Simulation summary

According to r2SCAN, CsYbP2O7 in P21/c has a single-crystal elastic constant C11 of 63.5 GPa, a single-crystal elastic constant C12 of 27.5 GPa, a single-crystal elastic constant C13 of 25.6 GPa, a single-crystal elastic constant C22 of 80.7 GPa, a single-crystal elastic constant C23 of 22.8 GPa and a single-crystal elastic constant C33 of 110 GPa.
According to r2SCAN shifted to the HSE06 gap, CsNa3U4Mo2O20 in P-1 has a n(589 nm) at 11° from c of 1.98, a RI at 589 nm (vibration direction 25° from a) of 1.99 and an index of refraction at 589 nm along a principal axis tilted 31° from b of 2.00.
At the r2SCAN level, RbKO4 in C2/m shows an E above hull of 1 meV/atom, an E_coh per atom of 3.10 eV/atom and a theoretical density of 2.87 g/cc.
According to r2SCAN, GaZn4Cu5 in P4/mmm has an interband ε2 at 0.5 eV of 39, an interband ε2 at 0.75 eV of 11, an interband ε2 at 1 eV of 7.9, an interband ε2 at 1.25 eV of 3.7, an interband ε2 at 1.5 eV of 5.1 and an interband ε2 at 2 eV of 8.6.
According to r2SCAN, Mn6CrP4 in P-6m2 has a Cr 3d orbital occupancy per atom of 5.0, an occupied Cr 3d band centre relative to EF of -2.11 eV, a Mn 3d orbital occupancy per atom of 5.9, an occupied Mn 3d band centre relative to EF of -2.50 eV, a P 3p orbital occupancy per atom of 3.8 and an occupied P 3p band centre relative to EF of -5.09 eV.
At the r2SCAN level, GaPb2NaO6 in R3 shows a V/N of 13 Å^3/atom.
At the r2SCAN level, HfU2Li3S6 in C2/m shows an E_form of -1.7 eV/atom.
At the r2SCAN level, RhLa4Ge3 in Pmm2 shows a La 5d orbital occupancy per atom of 2.1, an occupied La 5d band centre relative to EF of -1.94 eV, a La 4f orbital occupancy per atom of 0.2, an occupied La 4f band centre relative to EF of -1.61 eV, a Rh 4d orbital occupancy per atom of 8.3 and an occupied Rh 4d band centre relative to EF of -2.59 eV.
According to r2SCAN, YbKP2O7 in P2_1/c has an average Bader volume of K of 21.4 Å^3, an average Bader volume of Yb of 12.3 Å^3, an average Bader volume of P of 2.8 Å^3 and an average Bader volume of O of 17.4 Å^3.
At the r2SCAN+rVV10 level, ReTl2I2Br4 in C2/m shows a mh* (∥ a) of 1.8 m_0, a hole mass along the b-axis of 2.8 m_0 and a hole effective mass perpendicular to the ab plane of 13 m_0.
At the r2SCAN level, Mo3Nb4Ta4 in C2/m shows a single-crystal elastic constant C44 of 67.6 GPa, a single-crystal elastic constant C55 of 71.1 GPa, a single-crystal elastic constant C66 of 50.8 GPa, a single-crystal elastic constant C15 of 4.4 GPa, a single-crystal elastic constant C25 of -10.6 GPa and a single-crystal elastic constant C35 of 6.3 GPa.
At the r2SCAN level, WO3 (tungstia) in Pm shows a V/N of 16 Å^3/atom. As measured, WO3 (P21/c) has a volume of 13.22 Å³/atom (diffraction).
According to r2SCAN shifted to the HSE06 gap, MoK3N3 in Cmcm has a static index of refraction (electronic only) of 2.22, a high-frequency relative permittivity of 4.92, an index of refraction n for 589 nm light of 2.57, a long-wavelength birefringence of 0.134, a 589 nm birefringence of 0.640 and a photon energy at which the direct absorption coefficient reaches 1 μm⁻¹ of 2.20 eV.
According to r2SCAN, C14 Fe2Sc in P6_3/mmc has a Sc 3d partial density of states at the Fermi level per eV per Sc atom of 0.55 and a Fe 3d partial density of states at the Fermi level per eV per Fe atom of 0.55.
At the r2SCAN level, NbTi6Hf in Amm2 shows a Hf 5d partial density of states at the Fermi level per eV per Hf atom of 0.76, a Ti 3d partial density of states at the Fermi level per eV per Ti atom of 0.93 and a Nb 4d partial density of states at the Fermi level per eV per Nb atom of 0.66.
At the r2SCAN+rVV10 level, ScMnCsS3 in Cmcm shows an E_form of -1.7 eV/atom.
At the r2SCAN level, Bi2HgPdO6 in R3 shows an E_form of -0.8 eV/atom.
According to r2SCAN, Zn2Ni2Ca3Sb4 in P-3m1 has a Sb 5p orbital occupancy per atom of 4.6 and an occupied Sb 5p band centre relative to EF of -2.63 eV.
According to r2SCAN, Sr2RhPtGa4 in Amm2 has a Ga 4p orbital occupancy per atom of 2.3 and an occupied Ga 4p band centre relative to EF of -2.82 eV.
According to HSE06, CeMgS3 in P21/m has a calculated minimum direct band gap of 0.86 eV, a calculated band-gap energy (incl. SOC) of 0.71 eV and a calculated direct band gap with SOC of 0.75 eV.
According to r2SCAN, Zn12Gd in I4/mmm has a Gd 5d orbital occupancy per atom of 3.4, an occupied Gd 5d band centre relative to EF of -2.20 eV, a Gd 4f orbital occupancy per atom of 7.0, an occupied Gd 4f band centre relative to EF of -5.44 eV, a Zn 3d orbital occupancy per atom of 10 and an occupied Zn 3d band centre relative to EF of -7.79 eV.
At the r2SCAN level, Zn6Au2Cu in Immm shows an E_form of -0.1 eV/atom.
According to HSE06, AlNaK2P2 in Ibam has a calculated minimum direct band gap of 2.74 eV and a calculated band-gap energy (incl. SOC) of 2.45 eV.
According to r2SCAN, Al4IrRu2Ni in R-3m has a bare plasma frequency ωpl of 4.96 eV, a Fermi velocity vF (rms) of 8.51 ×10⁵ m/s, a ρ0 × λ of 17.5 ×10⁻¹⁶ Ω m², a minimum plasma energy ħω_p of 4.61 eV, a maximum Drude plasma frequency of 5.13 eV and a ρλ product along the best axis of 16.4 ×10⁻¹⁶ Ω m².